Simulation summary

DFT-r2SCAN gives TaMn4Al4Si6 (I4/mmm) a net magnetic moment μ of 0.0 μ_B/atom.
r2SCAN+rVV10 gives IrSbTe4 (P63/mmc) a formation energy from the elements of 0.0 eV per atom.
DFT-r2SCAN gives ScMoO2 (P-1) a volume per atom of 12 Å³/atom.
DFT-r2SCAN predicts that Ir2MnSn (P4/mmm) has a calculated bandgap energy of 0.0 eV.
DFT-r2SCAN predicts that BeBPSO8 (P2) has a net magnetic moment μ of 0.0 μ_B/atom.
DFT-r2SCAN predicts that HoMn12 (I-4m2) (remark: 4f moments left out; the magnetic order is undecided) has a net magnetic moment μ of 0.0 μ_B/atom.
r2SCAN+U gives an alpha-Fe2O3(10-14) slab (R-3c) a surface energy per unit area of 1.5 J/m^2. Experiment gives Fe2O3 (R-3c) a mean surface energy of 1.35 J/m² (300 K).
r2SCAN+D4 gives Bi2Sb2Se2S (R-3m) a ρ of 6.86 g/cm³, an energy above the convex hull of competing phases of 11 meV per atom and a D(EF) of 0.02 per eV per atom.
r2SCAN+rVV10 predicts that FeGa2S5 (Pnnm) has a calculated bandgap energy of 0.4 eV.
r2SCAN+rVV10 gives ZnSi2O5 (P21/c) a net magnetic moment μ of 0.0 μ_B/atom.
r2SCAN+rVV10 predicts that AuSiNS (I4/mmm) has a formation energy from the elements of -0.4 eV per atom.
r2SCAN+U predicts that Mo8O21 (Pc) has a shear elastic modulus of 36 GPa and a modulus of elasticity of 82 GPa.
r2SCAN+rVV10 gives Na2CuP (Cmcm) a volume per atom of 19 Å³/atom. Experiment gives Na2CuP (Cmcm) a volume of 20.05 Å³/atom (diffraction).
DFT-r2SCAN predicts that a Ni9Sn(110) slab (P4/m) has a surface energy per unit area of 2.1 J/m^2.
DFT-r2SCAN predicts that Pd2Pt2In (C2/c) has a ρ of 14.97 g/cm³, an energy above the convex hull of competing phases of 50 meV per atom, an energy of cohesion of 4.74 eV per atom and a D(EF) of 0.61 per eV per atom.
DFT-r2SCAN gives Ba2Bi2OSe4 (Pnma) a volume per atom of 31 Å³/atom.
r2SCAN+rVV10 predicts that SnMoN2 (Pca21) has a volume per atom of 14 Å³/atom.
DFT-r2SCAN gives a Nb2Tc(101) slab (I4/mmm) a surface energy per unit area of 3.0 J/m^2.
the RPA on formation and cohesion (on r2SCAN's orbitals) gives NiScF7 (Imma) an energy of formation from the elements within the RPA of -2.54 eV per atom and a cohesive energy in the random-phase approximation of 4.01 eV per atom.
r2SCAN+rVV10 predicts that Co3TiS5 (P-3m1) has a volume per atom of 15 Å³/atom.
DFT-r2SCAN gives MnRhP (Pnma) a volume per atom of 13 Å³/atom.
r2SCAN+rVV10 predicts that LaMg3InAs4 (R3m) has a ρ of 4.46 g/cm³, an energy above the convex hull of competing phases of 26 meV per atom and an energy of cohesion of 3.63 eV per atom.
DFT-r2SCAN gives Ti2RuOs (Fm-3m) a volume per atom of 15 Å³/atom.
r2SCAN+rVV10 predicts that ScTe2 (P-3m1) has a ρ of 5.50 g/cm³, an energy of cohesion of 4.12 eV per atom and a D(EF) of 0.599 per eV per atom.